Simulation summary

* PtNi$_{7}$Si$_{8}$ (space group Cm, No. 8), uniaxially strained by +3% along [010]: GFN1-xTB (tight binding) (remark: doubtful: it relaxed to a cell whose proportions differ from the given one's by over 8%) E$_{strain}$ 1.806 meV per atom, uniaxial normal stress (compression negative) 1.074 GPa
* zinc-blende GaSb (space group F-43m): SCAN atomic volume 28.5 Å3/atom
* rocksalt NbC, (001) biaxial strain, ε = +2.25%: LAK atomic volume 11.9 Å3/atom [experimental value: unstrained NbC (Fm-3m): volume = 11.16 Å³/atom (diffraction)]
* Be$_{2}$TaScGa$_{2}$ (space group P$\bar{3}$m1, No. 164), pressure: 4 GPa: AM05 atomic volume 13.6 Å3/atom
* ZrSnTe$_{4}$ (space group P3m1, No. 156), (0001) biaxial strain, ε = +1.6%: revTPSS calculated electronic band gap 0.00 eV
* ordered Hg$_{0.75}$Cd$_{0.25}$ (space group P6$_{3}$/mmc, No. 194): PBE+SOC (remark: doubtful) DOS within ~0.2 eV of E$_{F}$ 0.291 states/eV per atom
* Ga$_{2}$NP (space group P3m1, No. 156), lattice parameters set to Al$_{2}$NP values: RPBE DOS within ~0.2 eV of E$_{F}$ 0.062 states/eV per atom
* Ga$_{2}$AlN$_{3}$ (space group P6$_{3}$mc, No. 186): PBE+D4 m$_{h}$* (harmonic average over directions) 0.575 m₀
* Rb$_{3}$FeO$_{3}$ (space group C2/m, No. 12): PBE+U atomic volume 21.3 Å3/atom
* Cd$_{3}$Al$_{2}$SiO$_{8}$ (space group Cm, No. 8): LDA average Al-site bond length (5 nearest neighbors) 1.857 Å
* ordered Sc$_{0.5}$Ga$_{0.5}$N (space group P4/mmm, No. 123), uniaxially strained by +0.8% along [110]: HSE03 calculated min. direct gap 0.973 eV
* LiPF$_{6}$ (space group R$\bar{3}$, No. 148), (0001) biaxial strain, ε = +2%: PET-OMAD-S (machine-learned potential) atomic volume 11.7 Å3/atom